According to MACE-MPA-0 (machine-learned potential), Ge4AsP3 [I4mm] (at 3 GPa) has a minimum optical phonon frequency ω_min at the Γ point (imaginary modes negative) of 80.46 1/cm.
According to HSE06+D3, MgY2Te4 [R-3m] has a minimum optical phonon frequency ω_min at the Γ point (imaginary modes negative) of 30.84 1/cm.
At the PET-OMAD-S (machine-learned potential) level, CuBS2 [I-42d] shows a cell volume per atom of 14 Å³/atom.
At the PET-MAD-S 1.6 (machine-learned potential) level, Ag2AuIn [F-43m] (remark: without LO-TO splitting) shows a highest phonon wavenumber at q = 0 (without LO–TO splitting) of 128 1/cm.
At the PBEsol level, Mg2ZrTiO6 [C2/m] shows a minimum optical phonon frequency ω_min at the Γ point (imaginary modes negative) of -124.5 1/cm, an ε_∞ (isotropic average) of 5.310 and a directionally averaged long-wavelength refractive index of 2.304.
At the DD-r2SCANH level, Al2Se5 [I4/m] shows a computed electronic band gap of 2.5 eV.
At the optPBE-vdW level, cubic K2LiAlF6 [Fm-3m] shows a computed minimum vertical band gap of 7.733 eV.
At the PBEsol level, Zn5In2S8 [I-4m2] shows an electron effective mass m* of 0.17 mₑ.
At the PBEsol level, CdGdPtGe2 [I-4m2] shows a magnetic moment of 1.4 Bohr magnetons per atom.
According to PBEsol, Sr2CuZn [R3m] (+2.4% uniaxial strain along [11-20]) has a cell volume per atom of 32 Å³/atom.
At the PBEsol level, tetragonal lead(II) titanate [P4mm] (+2% uniaxial strain along [100]) shows a cell volume per atom of 13 Å³/atom. As measured, unstrained PbTiO3 (P4mm) has a volume of 12.67 Å³/atom (158 K, diffraction).
At the HSE06 level, NiAs-type SnCu [P63/mmc] (+2.4% biaxial strain in the (10-10) plane) shows a minimum optical phonon frequency ω_min at the Γ point (imaginary modes negative) of 94.81 1/cm.
At the PBEsol level, La6Te4SO [C2/m] shows a bulk elastic modulus of 71 GPa.
At the r2SCAN level, Sc3VO6 [R3] (remark: doubtful: the run may have ended in a false, metastable or unconverged electronic or spin state) shows a density of states within about 0.4 eV of the Fermi energy of 0.339 states/eV per atom, a degree of spin polarisation around E_F of 100 % and a largest normal-mode wavenumber at the simulation cell's Brillouin-zone center of 679.5 1/cm.
According to rVV10, HfZr2Se3S3 [P1] has a cell volume per atom of 25 Å³/atom.
At the r2SCAN+D3(BJ) level, V2B3 [Cmcm] (-1% biaxial strain in the (001) plane) shows a cell volume per atom of 8 Å³/atom. In the lab, unstrained V2B3 (Cmcm) shows a volume of 8.41 Å³/atom (diffraction).
At the EAM (force field) level, Ti2Al3 [P4/m] shows a C44 of 25.21 GPa, a ν_H of 0.321, a polycrystalline longitudinal elastic wave velocity v_l of 4.815 km s⁻¹, a polycrystalline shear wave velocity of 2.474 km s⁻¹ and a Debye temperature (elastic) of 319.1 K.
According to r2SCAN, Cd2HgMgS4 [Pmm2] has a formation energy of -0.9 eV atom⁻¹.
At the M08-HX level, BiAlSb2S6 [R3m] shows a computed electronic band gap of 3.2 eV.
At the r2SCAN level, Pt2Pd2Hg [Immm] shows a cell volume per atom of 16 Å³/atom.
According to r2SCAN, Fr2TlInI6 [Fm-3m] has a directionally averaged hole effective mass (harmonic mean) of 0.514 mₑ.
According to r2SCAN+D3(BJ)-ATM, WTi3C4 [P-6m2] has a computed electronic band gap of 0.0 eV.
At the r2SCAN level, Cd5PbSe6 [C2/m] shows a Hill-averaged shear modulus G_H of 29.99 GPa, a VRH-averaged elastic modulus E of 77.92 GPa, a largest normal-mode wavenumber at the simulation cell's Brillouin-zone center of 168.3 1/cm, an alloy formation enthalpy from the Fm-3m parent compounds PbSe and CdSe of -3.33 meV/atom, a ν_H of 0.299 and a polycrystalline longitudinal elastic wave velocity v_l of 3.818 km s⁻¹.
According to PET-OMat-S+D3(BJ) (machine-learned potential), Li2ThSnSe4 [P2/m] (-3% biaxial strain in the (001) plane) has a cell volume per atom of 23 Å³/atom.
At the HSE06 level, HfZrMo2Si2 [I4mm] shows a computed electronic band gap of 0.0 eV.
According to PBEsol, RbCa4P2As [P4/mmm] (remark: doubtful: the cell is unstable against strain in DFT) has a C11 of 56.66 GPa, a C12 of 12.09 GPa, a C13 of 3.34 GPa, a C33 of 23.83 GPa and a C44 of -5.61 GPa.
According to PBEsol, Hf2LiGa [Fm-3m] (on the lattice of Hf2CuGa) has a λ of 0.237 and a mean free path of electrons at room temperature of 7.709 nm.
According to PBEsol, Y2NS [P63/mmc] has a cell volume per atom of 17 Å³/atom.
According to LDA (VWN), LiLuTe2 [P3m1] has a computed minimum vertical band gap of 2.046 eV.
At the optB86b-vdW level, V2CSn [R-3m] shows a density of states within about 0.2 eV of the Fermi energy of 1.019 states/eV per atom and an average v_F of 3.002 10⁵ m/s.
At the PBEsol level, Ag2ZnSiTe4 [I-4] shows a directionally averaged hole effective mass (harmonic mean) of 0.156 mₑ.
According to LDA, Ag2Ga2SeSTe2 [C2] (+1% biaxial strain in the (001) plane, other dimensions held) has a ΔE vs. the undeformed cell of 1.941 meV/atom and a mean in-plane stress (negative in compression) of 1.214 GPa.